crystal, space group, functional, calculated band gap [eV], expt.
rhombohedral BaTiO3, R3m, r2SCAN, 2.70, "BaTiO3 (tetragonal, P4mm): band gap 3.3 eV"
beta-GaHO2, -, PBE0@PBE, 5.36, "GaHO2 (Pnma): band gap 4.9 eV (nanostructure, UV-vis absorption)"